DFT results

1. CuZn2GaS4 (space group Pmn2_1): r²SCAN frequency shift per unit pressure of the highest Gamma-point phonon 6.30 cm⁻¹ per GPa, Gruneisen parameter of the highest-frequency Gamma-point phonon 1.41, Raman pressure coefficient ∂ω/∂p (highest-frequency Raman line) 6.30 cm⁻¹ per GPa, γ_min for Γ-point modes with ω > 50 cm⁻¹ -1.00, hydrostatic bulk modulus 81 GPa, maximum phonon frequency ω_max at the Gamma point (no NAC) 363 cm^-1
2. rutile magnesium fluoride: r²SCAN frequency shift per unit pressure of the highest Gamma-point phonon 7.23 cm⁻¹ per GPa, Gruneisen parameter of the highest-frequency Gamma-point phonon 1.46, pressure shift rate dν/dP of the highest-wavenumber Raman band 7.23 cm⁻¹ per GPa, γ_min for Γ-point modes with ω > 50 cm⁻¹ -5.91, hydrostatic bulk modulus 105 GPa, maximum phonon frequency ω_max at the Gamma point (no NAC) 517 cm^-1; vs lab value: highest zone-centre phonon = 511.2 cm⁻¹ (rutile, single crystal, 300 K, Raman spectroscopy)